Calculated properties

- SrSc2O4 (space group Cmcm), Bi substituting for Sc, 1 in 12: HSE06 hybrid DFT substitution energy 7.3 eV
- CuHfSiAs (space group No. 129), (100) face, 5.4 Å thick film: AM05 calculated band gap Eg 0.0 eV
- AtBr2Cl (space group No. 36): SCAN+rVV10 average volume per atom 33 Å³/atom
- RhWNb6 (space group No. 139), (100) face, 4.6 Å thick film: PET-OMAD-S (machine-learned potential) surface formation energy 2.3 J m⁻²
- MoSrN3 (space group No. 1), Nb_Mo (site 1 of 2), substitution level 1/6: DFT (PBEsol) calculated E_gap (HOMO-LUMO) 0.157 eV
- GaNi3Te2 (space group No. 194), 2D form, 4 layers thick: rVV10 calculated band gap Eg 0.0 eV
- MgPd3In3 (space group R-3m), neutral Mg-on-In antisite, 28-atom cell, from the pure elements: HSE06 hybrid DFT (remark: doubtful: it includes the strain energy of another functional's geometry) energy of formation -0.3 eV
- Cr3C2 (space group R-3c): DFT (PBEsol) average volume per atom 9 Å³/atom; vs expt.: Cr3C2 (Pnma): volume = 8.98 Å³/atom (diffraction)